{"compound": "Rb2Au2SeS5", "space_group": "C2", "method": "revM11", "calculated VBM–CBM gap [eV]": 7.6}
{"compound": "WSn₂Se₄Te₂", "space_group": "P3m1", "method": "HSE06", "calculated VBM–CBM gap [eV]": 0.0}
{"compound": "Co₂CrGe", "space_group": "Fm3̄m", "system": "-4.5% (110) biaxial strain", "method": "MVS", "average DOS within approximately ±0.2 eV of the Fermi level [states/eV per atom]": 0.551, "Fermi-surface average of vF [10⁵ m/s]": 1.892, "DOS spin polarization near EF [%]": 86.12, "largest local magnetic moment (spin contribution) [Bohr magnetons]": 2.280}
{"compound": "C₁₂H₈Br₂CuN₄", "space_group": "P1̄", "method": "HSE06+D3(BJ)", "calculated VBM–CBM gap [eV]": 3.0}
{"compound": "PdCaO₃", "space_group": "P6₃/mmc", "method": "HSE06", "density [g/cm3]": 5.103, "⟨dNN⟩ [Å]": 2.111, "a-axis lattice constant [Å]": 5.268, "lattice constant c [Å]": 5.267, "average of the 18 shortest interatomic distances from the Ca site [Å]": 3.004}
{"compound": "CrCsS₂", "space_group": "Immm", "system": "spins antiparallel between neighbouring (100) planes", "method": "r2SCAN", "volume [A^3/atom]": 31}
{"compound": "NaSb₃O₄Br₂", "space_group": "Amm2", "method": "MACE-MPA-0 (machine-learned potential)", "shear modulus (VRH average) [GPa]": 19.84, "E_VRH [GPa]": 50.84, "isotropic Poisson ratio (VRH)": 0.281, "speed of sound (longitudinal, polycrystalline) [km/s]": 3.486, "speed of sound (shear waves, polycrystal) [km/s]": 1.923, "Debye temperature (elastic) [K]": 239.3}
{"compound": "Nb₂SrLi₂O₇", "space_group": "I4/mmm", "system": "(001) in-plane biaxial strain of +1%, no out-of-plane cell relaxation", "method": "GW (G0W0 from PBE)", "calculated VBM–CBM gap [eV]": 3.0}
{"compound": "C₆H₁₄N₄O₄Te₂", "space_group": "P1̄", "method": "r2SCAN+D3(BJ)", "heat of formation [eV per atom]": -0.4}
{"compound": "Pd₄Mo", "space_group": "I4/m", "method": "RPA@r2SCAN", "heat of formation [eV per atom]": -0.1}
{"compound": "K2UBr6", "space_group": "Fm-3m", "method": "PET-OMat-S (machine-learned potential)", "remark": "without LO-TO splitting", "top zone-centre optical mode [cm^-1]": 184}
{"compound": "AlGaIn₂P₄", "space_group": "R3m", "system": "+0.8% (0001) biaxial strain", "method": "GFN1-xTB (tight binding)", "energy difference ΔE with respect to the unstrained lattice [meV per atom]": 1.187, "average in-plane normal stress (+ tensile, − compressive) [GPa]": 1.018}
{"compound": "Al₈Ni₂Rh₄PtIr", "space_group": "Imm2", "method": "BLYP", "average DOS within approximately ±0.4 eV of the Fermi level [states/eV per atom]": 0.454}
{"compound": "Au₃InSbBi", "space_group": "P2₁/m", "method": "PBEsol", "average DOS within approximately ±0.4 eV of the Fermi level [states/eV per atom]": 0.391}
{"compound": "MnCu₂SiSSe₃", "space_group": "Cm", "method": "HSE06", "calculated VBM–CBM gap [eV]": 2.0}
{"compound": "NiCoRu₆Mo₄", "space_group": "Cm", "system": "-0.75% uniaxial strain parallel to [001]", "method": "r2SCAN", "d_max from Ru to its first coordination shell [Å]": 2.742, "average lateral strain [%]": 0.250}
{"compound": "MoPt3Cu2", "space_group": "P4/mmm", "system": "-0.5% biaxial strain in the (001) plane", "method": "PBEsol", "average DOS within approximately ±0.2 eV of the Fermi level [states/eV per atom]": 0.585, "energy difference ΔE with respect to the unstrained lattice [meV per atom]": 0.703, "average in-plane normal stress (+ tensile, − compressive) [GPa]": -1.528}
{"compound": "NbRb₃SeTe₃", "space_group": "R3m", "method": "LDA", "calculated VBM–CBM gap [eV]": 1.1}
{"compound": "Bi₂TaYO₈", "space_group": "Cmm2", "method": "r2SCAN", "remark": "doubtful: the cells may differ in a second way, such as a distortion that only some of them made, so their differences needn't come from the stated change", "total energy with respect to the Cmmm-ordered phase [meV per atom]": -23.76}
{"compound": "C₄H₅NO₃", "space_group": "P2₁2₁2₁", "method": "SevenNet-0+D3(BJ) (machine-learned potential)", "volume [A^3/atom]": 9, "expt.": "volume 9.60 Å³/atom (295 K, diffraction)"}
{"compound": "Ti₃ZnLi₂O₈", "space_group": "P2₁3", "system": "-1.6% (001) biaxial strain", "method": "r2SCAN50", "calculated Eg (direct) [eV]": 8.438}
{"compound": "NiLaO₂", "space_group": "R3̄m", "system": "at the lattice parameters of GdNiO₂", "method": "PBEsol", "remark": "doubtful", "average DOS within approximately ±0.2 eV of the Fermi level [states/eV per atom]": 1.163, "DOS spin polarization near EF [%]": -100}
{"compound": "C₁₀H₁₂As₂O₄", "space_group": "P1̄", "method": "rVV10", "lowest zone-center optical phonon frequency (negative if imaginary) [cm^-1]": 50.14}
{"compound": "AlW₂C", "space_group": "P6₃/mmc", "method": "TM", "average DOS within approximately ±0.2 eV of the Fermi level [states/eV per atom]": 0.643}
{"compound": "NbW3S5Te3", "space_group": "P3m1", "method": "TM", "calculated VBM–CBM gap [eV]": 0.0}
{"compound": "Ga₂Al₃P₂As₃", "space_group": "Cm", "method": "SevenNet-0 (machine-learned potential)", "heat of formation [eV per atom]": -0.5}
{"compound": "Sn₃CoMn₂", "space_group": "Cmmm", "method": "PBEsol", "average DOS within approximately ±0.2 eV of the Fermi level [states/eV per atom]": 0.718, "DOS spin polarization near EF [%]": -52.36, "largest local magnetic moment (spin contribution) [Bohr magnetons]": 2.200, "magnetocrystalline anisotropy per atom (positive favours an easy axis over an easy plane) [meV per atom]": 0.070, "K_MCA (> 0 for an easy axis) [MJ/m³]": 0.638, "orbital magnetic moment of the most magnetic element [Bohr magnetons]": 0.044}
{"compound": "thallium cobalt trichloride", "space_group": "P6₃/mmc", "system": "magnetic configuration: parallel", "method": "PBEsol+SOC", "largest local magnetic moment (spin contribution) [Bohr magnetons]": 2.392, "magnitude of the largest atomic orbital magnetic moment [Bohr magnetons]": 0.219}
{"compound": "fct PtCo", "system": "-0.75% (001) biaxial strain", "method": "PBEsol", "average DOS within approximately ±0.2 eV of the Fermi level [states/eV per atom]": 1.057, "Fermi-surface average of vF [10⁵ m/s]": 3.944, "DOS spin polarization near EF [%]": -61.99, "largest local magnetic moment (spin contribution) [Bohr magnetons]": 1.837, "average in-plane normal stress (+ tensile, − compressive) [GPa]": -3.205, "expt.": "PtCo (P4/mmm): ordered moment 1.7 μB (for Co, on a powder)"}
{"compound": "Mg4Pt2PdZn", "space_group": "R-3m", "method": "HISS", "volume [A^3/atom]": 16}
{"compound": "PtW₂Ta", "space_group": "Fm3̄m", "method": "PET-OMat-S (machine-learned potential)", "bulk modulus K [GPa]": 239}
{"compound": "IrBaK₂O₅", "space_group": "Immm", "system": "-0.5% (001) biaxial strain", "method": "SG4", "volume [A^3/atom]": 16}